Simulation summary

r2SCAN+SOC predicts that the (112̄0) face of Ba₂AgAuAs₂ (space group P6̄m2) (9.1 Å film) has an electron affinity χ of 2.84 eV.
r2SCAN+D3(BJ) gives a sheet of InSbSe (space group Pm) (1 layer) a hole effective mass (harmonic mean over directions) of 3.351 m_0.
r2SCAN meta-GGA gives a neutral S-on-Sn antisite in CaAg₂SnS₄ (space group I4̄2m) (32-atom cell) an avg. 1NN radial relaxation around the defect (+ outward, − inward) of -0.082 Å and a largest host-atom relaxation distance of 0.534 Å.
HSE06 hybrid DFT gives a neutral Mo vacancy in W7Mo (space group Im-3m) (32-atom cell) an average DOS within approximately ±0.4 eV of the Fermi level of 0.351 states/eV per atom.
PET-MAD-S 1.6 (machine-learned potential) predicts that InGa4PAs4 (space group Imm2) has a frequency of the lowest Γ-point optical mode (negative values denote imaginary frequencies) of 51.72 cm⁻¹.
r2SCAN meta-GGA gives the (001) surface of MoInO4 (space group P21/c) (3.6 Å film) an ionization potential (IP) of 5.31 eV.
r2SCAN meta-GGA gives Na₂HgF₄ (space group C2/m) a calculated VBM–CBM gap of 2.95 eV.
r2SCAN meta-GGA predicts that a Te atom occupying a S lattice site (site 1 of 3) in Ag₂CdSiS₄ (space group Pmn2₁) (12.5% Te) has a calculated largest eigenvalue gap in the neighborhood of the Fermi level of 0.951 eV and a calculated HOMO-LUMO gap of 0.951 eV. In experiments on undoped Ag2CdSiS4 (Pmn21), the band gap is 2.56 eV (powder, diffuse reflectance).